PET-OMat-S (machine-learned potential) predicts that Nb2O8TaTi (#47) has a mean atomic volume of 11.9 A^3/atom.

SevenNet-0 (machine-learned potential) predicts that AgAu5Sn2 (#38) (at 5 GPa) has a mean atomic volume of 18.8 A^3/atom.

SevenNet-0 (machine-learned potential) gives ordered Ge0.75Si0.25 (#160) (+2.4% biaxial strain in the (11-20) plane) (remark: without LO-TO splitting) a highest phonon wavenumber at q = 0 (without LO–TO splitting) of 313 cm⁻¹.

vdW-DF-cx predicts that NbS4W (#187) (remark: doubtful: it includes the strain energy of another functional's geometry) has a formation energy of -1.18 eV atom⁻¹.

DFT (PBE) gives HfWO5 (Pmn21) (+1% biaxial strain in the (010) plane) a computed min. direct gap of 0.948 eV.

DFT (PBEsol) gives CoSi2 (Cmce) a formation energy of -0.54 eV atom⁻¹. Experiment gives CoSi2 (Fm-3m) a formation enthalpy of -98.7 kJ/mol, or -0.341 eV/atom (powder, 298 K, Knudsen effusion mass spectrometry).

DFT (PBEsol) predicts that Co3Cu3Pt2 (#99) (-3% biaxial strain in the (001) plane, other dimensions held) has a density of electronic states g(E) within roughly 0.2 eV on either side of the Fermi level of 0.843 states/eV per atom, a degree of spin polarisation around E_F of -49.65 %, a highest spin magnetic moment among all atomic sites of 1.627 μB, a strain energy E_s of 33.73 meV atom⁻¹ and an average in-plane stress (tensile positive) of -16.12 GPa.

SCAN predicts that a nanosheet of ordered WS0.5Se1.5 (remark: doubtful) has an ionisation energy of 5.59 eV.

PET-OMat-S (machine-learned potential) predicts that Pt3Ni3Sb2 (P-4m2) has a bulk modulus B_0 of 171 GPa.

DFT (PBE) predicts that Al3FeLa4O12 (#229) (+2.4% biaxial strain in the (001) plane, other dimensions held) has an average distance from each atom to its closest neighbor of 2.070 angstrom, a shortest center-to-vertex distance in the Al coordination polyhedron of 1.851 angstrom and a maximum first-shell bond length around aluminum of 1.954 angstrom.

PET-OMAD-S (machine-learned potential) gives AsCd2RbS (#119) (remark: without LO-TO splitting) a highest phonon wavenumber at q = 0 (without LO–TO splitting) of 315 cm⁻¹.

DFT (LDA) predicts that CdSeSnTe (#31) (on the lattice of SnGeSeTe) has a density of electronic states g(E) within roughly 0.2 eV on either side of the Fermi level of 0.088 states/eV per atom.

hybrid DFT (HSE06) predicts that orthorhombic BTO has a computed min. direct gap of 3.993 eV. Measurements on BaTiO3 (tetragonal, P4mm) find a smallest direct gap of 3.05 eV (single crystal, 298 K, from k^2 extrapolation, optical absorption edge).

DFT (r2SCAN) predicts that GeO2Zn (#166) has a mass per unit volume of 6.186 g/cm3, an average distance from each atom to its closest neighbor of 2.227 angstrom, a lattice parameter along the a axis of 3.151 angstrom, a length of lattice vector c of 31.85 angstrom and an average nearest-neighbor distance at the 6-coordinate Ge site of 2.344 angstrom.

TPSS predicts that cubic HfO3Sn has a wavenumber of the lowest-lying optical phonon at the Brillouin zone centre (negative if imaginary) of -173.2 cm⁻¹.

MACE-MPA-0 (machine-learned potential) gives ClH3Li4O3 (#11) a formation energy of -1.74 eV atom⁻¹.